First-principles data

With vdW-DF-C09, we obtain for N2 Ni1 Sn1 [I$\bar{4}$2d, No. 122] an electronic density of states near the Fermi level (within about 0.2 eV) of 0.590 states/eV per atom.
As measured, C2 N4 O4 S3 (C2/c) at ambient pressure has a volume of 15.61 Å³/atom (293 K, diffraction). Calculations on C2 N4 O4 S3 [C2/c, No. 15] (under 3 GPa) with rVV10 yield an atomic volume of 13.1 Å3/atom.
Calculations on N5 Pb2 W2 [C2/m, No. 12] with DFT (PBEsol) yield an electronic density of states near the Fermi level (within about 0.2 eV) of 0.367 states/eV per atom.
Calculations on Ge1 Nb2 Si2 Ti3 V1 [Amm2, No. 38] with DFT (PBEsol) yield an electronic density of states near the Fermi level (within about 0.2 eV) of 0.861 states/eV per atom.
With DFT (PBEsol), we obtain for CrNiF6 [R-3] an atomic volume of 11.4 Å3/atom.
In experiments on unstrained In1 Pt1 U1 (Fe2P type, P-62m), the saturation moment per atom is 0.0833 μB (polycrystal, 4.2 K, spontaneous moment). With DFT (LDA), we obtain for In1 Pt1 U1 [P$\bar{6}$2m, No. 189] (+4.5% equibiaxial strain in (10$\bar{1}$0)) a magnetization M of 0.71 μB per atom.
With TPSS, we obtain for Ge1 Pt3 W2 [Cm, No. 8] an electronic density of states near the Fermi level (within about 0.2 eV) of 0.586 states/eV per atom.
Calculations on Co4 Ge3 Hf1 [I4/mmm, No. 139] with rMS-RPBEl (remark: doubtful: it includes the strain energy of another functional's geometry) yield a formation energy of -0.29 eV per atom.
With SevenNet-0 (machine-learned potential), we obtain for F6 Na1 Rb1 Ru1 [P312, No. 149] a lowest zone-center optical phonon frequency (negative if imaginary) of 45.78 cm^-1.
With DFT (PBEsol), we obtain for Co2 Mn2 Ni6 Pd1 Pt5 [Fmm2, No. 42] a formation energy of -0.12 eV per atom.
With MACE-MPA-0 (machine-learned potential), we obtain for Ce2 N1 Ni1 Zn1 [P4/mmm, No. 123] a VRH shear modulus G of 26.81 GPa, a Hill-averaged Young's modulus of 72.94 GPa, a stiffness matrix element C11 of 162.3 GPa, a stiffness matrix element C12 of 54.66 GPa, a stiffness matrix element C13 of 54.15 GPa and a stiffness matrix element C33 of 134.3 GPa.
With r2SCAN+rVV10, we obtain for B3 W2 [Cmcm, No. 63] an atomic volume of 9.3 Å3/atom.